Ca4PtO6 (R-3c): theory against experiment

### Lattice constant a
| source | value | notes |
|---|---|---|
| DFT-PBEsol | 9.279 Å | calculated |
| measured | 9.332 Å | K4CdCl6 type |

### Volume
| source | value | notes |
|---|---|---|
| DFT-r2SCAN | 12.77 Å³/atom | calculated |
| r²SCAN+rVV10 | 12.62 Å³/atom | calculated |
| SevenNet-l3i5 (machine-learned potential) | 13.22 Å³/atom | calculated |
| DFT-PBEsol | 12.62 Å³/atom | calculated |
| DFT-PBE | 13.21 Å³/atom | calculated |
| measured | 12.87 Å³/atom | 296 K, diffraction |

### Lattice constant c
| source | value | notes |
|---|---|---|
| DFT-PBEsol | 11.18 Å | calculated |
| measured | 11.264 Å | K4CdCl6 type |